Simulation summary

* RbPb2Br5 (space group I4/mcm): vdW-DF3-opt2 calculated band gap Eg 2.89 eV [observed: optical gap = 3.47 eV (polarized optical absorption edge)]
* GdCd4O(BO3)3 (space group Cm): optB88-vdW enthalpy of formation -2.21 eV per atom